First-principles data

[PBE] NiSi, (001) film, about 8 Å thick, with Co for the outermost Ni: electronic density of states near the Fermi level (within about 0.2 eV) = 0.436 states/eV per atom
[r²SCAN] orthorhombic palladium nickel germanide (PdNiGe) (No. 31), (100)-oriented surface, 3.9 Å thin film: electronic density of states near the Fermi level (within about 0.2 eV) = 0.891 states/eV per atom
[PBEsol] half-Heusler MgPtSb (110) surface, 4.5 Å thin film: electronic density of states near the Fermi level (within about 0.2 eV) = 0.590 states/eV per atom
[PBE] hexagonal intermetallic MoRu (No. 187): electronic density of states near the Fermi level (within about 0.2 eV) = 0.940 states/eV per atom, mean carrier speed at the Fermi energy = 4.818 10⁵ m/s
[optB88-vdW] orthorhombic molybdenum iron phosphide (MoFeP) (No. 62), (010)-oriented surface, 7.3 Å thin film (remark: doubtful): electronic density of states near the Fermi level (within about 0.2 eV) = 1.097 states/eV per atom
[PBE] CuAl2-type Ta2Ni (101) surface, 5.6 Å thin film: electronic density of states near the Fermi level (within about 0.2 eV) = 1.038 states/eV per atom
[PBE] B27 TiSi (100) surface, 12.9 Å thin film: electronic density of states near the Fermi level (within about 0.2 eV) = 0.530 states/eV per atom
[WC] cubic Fe (No. 225) (remark: doubtful): electronic density of states near the Fermi level (within about 0.2 eV) = 1.651 states/eV per atom, mean carrier speed at the Fermi energy = 3.687 10⁵ m/s
[PW91] orthorhombic titanium niobium boride (TiNbB2) (No. 31): electronic density of states near the Fermi level (within about 0.2 eV) = 0.389 states/eV per atom
[PBE] orthorhombic hafnium platinum germanide (HfPtGe2) (No. 31): electronic density of states near the Fermi level (within about 0.2 eV) = 0.365 states/eV per atom
[LDA] monoclinic iridium platinum silicide (IrPtSi2) (No. 11), (010)-oriented surface, 5.3 Å thin film: electronic density of states near the Fermi level (within about 0.2 eV) = 0.431 states/eV per atom
[LDA (VWN)] Ag (R-3m): electronic density of states near the Fermi level (within about 0.2 eV) = 0.274 states/eV per atom, mean carrier speed at the Fermi energy = 13.18 10⁵ m/s
[PBE] tetragonal intermetallic MnFePtCo (No. 99): electronic density of states near the Fermi level (within about 0.2 eV) = 0.670 states/eV per atom, mean carrier speed at the Fermi energy = 3.056 10⁵ m/s, spin polarization around the Fermi energy = -55.89 %, highest spin magnetic moment among all atomic sites = 3.550 Bohr magnetons
[PBE] rhombohedral intermetallic NiAl (10-10) surface (No. 166), 5.5 Å thin film: electronic density of states near the Fermi level (within about 0.2 eV) = 0.756 states/eV per atom
[r²SCAN] monoclinic intermetallic Hf4PdCd (No. 12): electronic density of states near the Fermi level (within about 0.2 eV) = 0.449 states/eV per atom
[PBE] orthorhombic tungsten ruthenium oxide (WRuO4) (No. 65), (100)-oriented surface, 13.6 Å thin film: electronic density of states near the Fermi level (within about 0.2 eV) = 0.625 states/eV per atom
[r²SCAN] FeB-type ZrSi (100) surface, 3.5 Å thin film: electronic density of states near the Fermi level (within about 0.2 eV) = 0.636 states/eV per atom
[WC] orthorhombic intermetallic VW3 (010) surface (No. 65), 6.7 Å thin film: electronic density of states near the Fermi level (within about 0.2 eV) = 1.023 states/eV per atom
[PBE] rhombohedral Ti2CO (10-10) surface (No. 166), 5.2 Å thin film: electronic density of states near the Fermi level (within about 0.2 eV) = 0.590 states/eV per atom
[PBE] orthorhombic intermetallic Ru3Ni (110) surface (No. 36), 13.5 Å thin film: electronic density of states near the Fermi level (within about 0.2 eV) = 1.328 states/eV per atom
[LDA] monoclinic NiCuSe2S2 (110) surface (No. 10), 8.7 Å thin film: electronic density of states near the Fermi level (within about 0.2 eV) = 0.595 states/eV per atom
[PBE] orthorhombic TiWGe2Si2 (110) surface (No. 22), 8.2 Å thin film: electronic density of states near the Fermi level (within about 0.2 eV) = 0.578 states/eV per atom
[PBE] fcc Pt (001) surface, 15.9 Å thin film: electronic density of states near the Fermi level (within about 0.2 eV) = 1.984 states/eV per atom
[LDA] monoclinic intermetallic Al2Cu (100) surface (No. 12), 8.0 Å thin film: electronic density of states near the Fermi level (within about 0.2 eV) = 0.393 states/eV per atom
[PBE] AuIn2, (110) film, about 9 Å thick, with Pt for the outermost Au: electronic density of states near the Fermi level (within about 0.2 eV) = 0.461 states/eV per atom
[r2SCAN+SOC] orthorhombic intermetallic VPtNi (010) surface (No. 44), 5.5 Å thin film: electronic density of states near the Fermi level (within about 0.2 eV) = 1.566 states/eV per atom
[rVV10] orthorhombic zirconium titanium silicide (ZrTiSi4) (No. 38): electronic density of states near the Fermi level (within about 0.2 eV) = 0.230 states/eV per atom
[PBE+D3(BJ)] monoclinic titanium tin sulfide (TiSnS4) (No. 12), sheet, 2L (remark: doubtful): electronic density of states near the Fermi level (within about 0.2 eV) = 0.135 states/eV per atom
[PBE] trigonal TaSiC2 (No. 156): electronic density of states near the Fermi level (within about 0.2 eV) = 0.494 states/eV per atom, mean carrier speed at the Fermi energy = 3.253 10⁵ m/s, polycrystalline shear modulus in the Voigt-Reuss-Hill approximation = 100.4 GPa, Young's modulus E in the Hill approximation = 257.5 GPa, second-order elastic constant C11 = 365.5 GPa, second-order elastic constant C12 = 115.2 GPa
[PBEsol] monoclinic hafnium zirconium molybdenum carbide (HfZrMo2C4) (No. 12), (010)-oriented surface, 4.7 Å thin film: electronic density of states near the Fermi level (within about 0.2 eV) = 0.393 states/eV per atom
[PBEsol] β-Co: electronic density of states near the Fermi level (within about 0.2 eV) = 1.142 states/eV per atom, mean carrier speed at the Fermi energy = 3.742 10⁵ m/s, spin polarization around the Fermi energy = -73.81 %, highest spin magnetic moment among all atomic sites = 1.612 Bohr magnetons; vs lab value: Co (cubic close-packed (fcc), nanocrystalline, Fm-3m): ordered moment 1.8 μB (film, 21.6 nm, for Co, 300 K, SQUID magnetometry)
[PBEsol] orthorhombic hafnium germanide (HfGe2) (No. 63), (001)-oriented surface, 3.8 Å thin film (remark: doubtful): electronic density of states near the Fermi level (within about 0.2 eV) = 0.776 states/eV per atom